Crystal; Space group; System; Functional; Remark; Result; expt.
Co; Fm-3m; -; SCAN; -; "electronic DOS in a window of about ±0.2 eV centered on the Fermi energy 0.593 states/eV per atom; mean Fermi speed 5.561 10⁵ m/s; spin polarization near the Fermi level -56.40 %; maximum spin magnetic moment on a single atom 1.917 Bohr magnetons"; Co (cubic close-packed (fcc), nanocrystalline, Fm-3m): ordered moment = 1.8 μB (film, 21.6 nm, for Co, 300 K, SQUID magnetometry)
Cd2HgS3; I-4m2; -; HSE06@PBE; doubtful: the k-mesh, or the interpolation on it, may be too coarse; calculated band gap 1.37 eV; -
TiNb2N3; C2/m; -3.6% biaxial strain in the (001) plane, other dimensions held; PET-OMat-S (machine-learned potential); -; "energy relative to the unstrained structure 56.45 meV atom⁻¹; half-trace of the in-plane stress tensor (compression negative) -25.49 GPa"; -
1T-tantalum disulfide; P-3m1; -; LDA; -; atomic volume 18.0 Å^3/atom; TaS2 (Fmm2): volume = 35.06 Å³/atom (diffraction)
AlKO6Zr2; Amm2; -; PBEsol; -; "density ρ 3.175 g cm⁻³; mean distance to the closest neighbouring atom 1.961 Å; lattice parameter a 7.245 Å; b 5.678 Å; c lattice constant 8.759 Å; average distance from the Al site to its first coordination shell 1.823 Å"; -
GeNi3O4; Cm; -; r2SCAN+rVV10; -; magnetization M 0.48 μ_B/atom; -
zincblende zinc oxide; -; -; GW (G₀W₀@PBE); -; calculated smallest valence-to-conduction band gap at the same k-point 1.701 eV; band gap = 3.27 eV (zinc blende)
Ba2LaNbO6; C2/m; -2.4% biaxial strain in the (001) plane; PBEsol; without LO-TO splitting; highest Γ-point phonon frequency 765 1/cm; -
InSe3Zr2; P-3m1; -; PBEsol; -; electronic DOS in a window of about ±0.2 eV centered on the Fermi energy 0.593 states/eV per atom; -
ordered PbS0.5Se0.5; Amm2; -; HSE06@PBE; -; calculated band gap 1.21 eV; PbS0.5Se0.5 (alloy, Fm-3m): band gap = 0.33 eV (300 K)
ordered Ge0.125Si0.875; Amm2; +1% biaxial strain in the (100) plane; LDA; -; electron effective mass 0.32 mₑ; -
Co3Fe2Pt3; P4mm; -; SevenNet-l3i5 (machine-learned potential); -; bulk modulus B0 221 GPa; -
Mn4N (tetramanganese nitride); P-43m; -; PET-OMat-S (machine-learned potential); without LO-TO splitting; highest Γ-point phonon frequency 590 1/cm; -
Ag2Mn9O19; C2/m; -; PBE+U; -; "lattice parameter a 12.07 Å; b 3.897 Å; c lattice constant 15.19 Å; β angle of the conventional unit cell 103.0 deg"; -
β1-trinickel silicide; -; -; SevenNet-0 (machine-learned potential); -; lowest zone-center optical phonon frequency (negative if imaginary) 130.3 1/cm; -
Mg2HgSeTe2; I-4m2; +3.6% biaxial strain in the (001) plane, other dimensions held; PET-MAD-S 1.6 (machine-learned potential); -; "energy relative to the unstrained structure 21.02 meV atom⁻¹; half-trace of the in-plane stress tensor (compression negative) 2.755 GPa"; -